Simulation summary

With DFT-PBEsol, we obtain for Li₃NbO₈ (lithium niobium oxide) (I4̄2m, no. 121) (remark: without LO-TO splitting) a highest phonon wavenumber at q = 0 (without LO–TO splitting) of 913 cm-1. Calculations on 1T-niobium diselenide (-1% biaxial strain in the (0001) plane) with GFN1-xTB (tight binding) (remark: without LO-TO splitting) yield a highest phonon wavenumber at q = 0 (without LO–TO splitting) of 279 cm-1. Calculations on the Ru-Pt-Pd-Ni compound RuPtPdNi (Pmmm, no. 47) with PET-OMat-S (machine-learned potential) (remark: without LO-TO splitting) yield a highest phonon wavenumber at q = 0 (without LO–TO splitting) of 216 cm-1. With DFT-PBE, we obtain for titanium monosilicide (TiSi) (Cmmm, no. 65) (-1% uniaxial strain along [010]) (remark: without LO-TO splitting) a highest phonon wavenumber at q = 0 (without LO–TO splitting) of 351 cm-1. With MACE-MPA-0 (machine-learned potential), we obtain for ordered Hg₀.₅Zn₀.₅S (P3m1, no. 156) (at 2 GPa) (remark: without LO-TO splitting) a highest phonon wavenumber at q = 0 (without LO–TO splitting) of 317 cm-1. Calculations on rock salt barium telluride (-4.5% uniaxial strain along [111]) with DFT-PBEsol (remark: without LO-TO splitting) yield a highest phonon wavenumber at q = 0 (without LO–TO splitting) of 100 cm-1. Calculations on A15 Mo3Al (Pm-3n) with DFT-PBE (remark: without LO-TO splitting) yield a highest phonon wavenumber at q = 0 (without LO–TO splitting) of 341 cm-1. Experimentally, Sb2Se3 (orthorhombic Pbnm, Pnma) has a highest zone-centre phonon of 213.3 cm⁻¹ (single crystal, Raman spectroscopy). With MACE-MPA-0+D3(BJ) (machine-learned potential), we obtain for rhombohedral antimony triselenide (R3̄m, no. 166) (remark: without LO-TO splitting) a highest phonon wavenumber at q = 0 (without LO–TO splitting) of 207 cm-1. With PET-OMat-S (machine-learned potential), we obtain for Cr₃FeAs₄ (chromium iron arsenide) (P2/m, no. 10) (remark: without LO-TO splitting) a highest phonon wavenumber at q = 0 (without LO–TO splitting) of 284 cm-1. With PET-OMAD-S (machine-learned potential), we obtain for CuPt-ordered InP₀.₅As₀.₅ (R3m, no. 160) (+1% uniaxial strain along [0001], other dimensions held) (remark: without LO-TO splitting) a highest phonon wavenumber at q = 0 (without LO–TO splitting) of 298 cm-1. With PET-OMAD-S (machine-learned potential), we obtain for Cd3MgS3Se (R3m) (remark: without LO-TO splitting) a highest phonon wavenumber at q = 0 (without LO–TO splitting) of 327 cm-1. Calculations on Ni3Cu3Sn2 (Pmm2) with PET-OMat-S (machine-learned potential) (remark: without LO-TO splitting) yield a highest phonon wavenumber at q = 0 (without LO–TO splitting) of 233 cm-1. With PET-OMat-S (machine-learned potential), we obtain for WC-type tungsten mononitride (+1% uniaxial strain along [1-100], other dimensions held) (remark: without LO-TO splitting) a highest phonon wavenumber at q = 0 (without LO–TO splitting) of 384 cm-1. With Stillinger-Weber (force field), we obtain for CdHg₃S₂Te₂ (Cmm2, no. 35) (remark: without LO-TO splitting) a highest phonon wavenumber at q = 0 (without LO–TO splitting) of 340 cm-1. With PET-MAD-S 1.6 (machine-learned potential), we obtain for a sheet of Si (remark: without LO-TO splitting) a highest phonon wavenumber at q = 0 (without LO–TO splitting) of 609 cm-1. Calculations on TiTa (Cmmm) with EAM (force field) (remark: without LO-TO splitting) yield a highest phonon wavenumber at q = 0 (without LO–TO splitting) of 243 cm-1.